Calculated properties

## Hf4InGaO2 in P-6m2
r²SCAN-L results
atomic volume: 16 Å³ per atom

## Y2ZrScP2 in Immm, biaxially strained by +0.8% in the (001) plane
GGA-PBEsol results
atomic volume: 20 Å³ per atom

## Pb4CdSTe4 in R-3m, biaxially strained by +1.6% in the (0001) plane
r²SCAN results
atomic volume: 32 Å³ per atom

## Ag2HgSiO4 in I-42m
r²SCAN+rVV10 results
atomic volume: 14 Å³ per atom

## AsOF in P-1, at 4 GPa
rVV10 results
atomic volume: 13 Å³ per atom

## CaSrMgMoO6 in F-43m
PET-MAD-S 1.6 (machine-learned potential) results
atomic volume: 12 Å³ per atom

## CaCo2Ge2 in Fmmm
GGA-PBEsol results
remark: doubtful: it relaxed to a cell whose proportions differ from the given one's by over 8%
atomic volume: 16 Å³ per atom

## CuNiGe3O8 in Cm
BEEF-vdW results
atomic volume: 11 Å³ per atom

## NaC in P-62m
DFT-LDA results
atomic volume: 15 Å³ per atom
observed: NaC (I41/acd): volume 18.12 Å³/atom (diffraction)

## CuAuCdGeS3Te in P1, P = 1 GPa
r²SCAN results
atomic volume: 23 Å³ per atom

## CaWSe4 in I41/a
optB88-vdW results
atomic volume: 28 Å³ per atom

## CuPO2 in I-42d
GGA-PBEsol results
atomic volume: 11 Å³ per atom

## Ni5Ag in P4/mmm
BLYP results
atomic volume: 13 Å³ per atom

## ordered ZnS0.2Te0.8 in Imm2
Stillinger-Weber (force field) results
atomic volume: 27 Å³ per atom

## YGa2Cu3O6 in C2/m
HSE results
atomic volume: 12 Å³ per atom

## Ta2Pd in Fmmm
r²SCAN results
atomic volume: 17 Å³ per atom

## CsKPbF6 in P3m1
SevenNet-0 (machine-learned potential) results
atomic volume: 20 Å³ per atom

## GaS in R3m
DFT-LDA results
atomic volume: 21 Å³ per atom
observed: GaS (P63/mmc): volume 21.57 Å³/atom (diffraction)

## Lu2SiO5 in C2/c
GGA-PBEsol results
atomic volume: 11 Å³ per atom
observed: Lu2SiO5 (P21/c): volume 12.04 Å³/atom (diffraction)

## TiGeO4 in P21212
rigid-ion Morse (force field) results
atomic volume: 10 Å³ per atom

## SnTi2O in Cmmm
GGA-PBEsol results
atomic volume: 15 Å³ per atom

## CaPd3Au2 in Cmmm
MS-PBEl results
atomic volume: 19 Å³ per atom

## CaCu2SeS in C2/m
PET-MAD-S 1.6 (machine-learned potential) results
atomic volume: 18 Å³ per atom

## VNiAs in P-62m
r²SCAN results
atomic volume: 13 Å³ per atom

## ordered Si0.125Ge0.875 in P-4m2, P = 2 GPa
GGA-PBEsol results
atomic volume: 22 Å³ per atom

## Na2Se in P-3m1
rSCAN results
atomic volume: 31 Å³ per atom
observed: Na2Se (Fm-3m): volume 26.31 Å³/atom (diffraction)

## Mg2CdZn3Te6 in P3m1
r²SCAN results
atomic volume: 31 Å³ per atom

## HfNbN in Cmmm
r²SCAN-L results
atomic volume: 15 Å³ per atom

## FeGa in Cmcm
HSE results
remark: not the ground state
atomic volume: 14 Å³ per atom
observed: FeGa (R-3m): volume 13.33 Å³/atom (diffraction)

## Cs2P2SO5 in Imm2, biaxially strained by -1% in the (001) plane
GGA-PBEsol results
atomic volume: 23 Å³ per atom

## SrBe2P2 in I4/mmm
GGA-PBEsol results
atomic volume: 16 Å³ per atom

## ZnCdSSe in Cm
GGA-PBEsol results
atomic volume: 23 Å³ per atom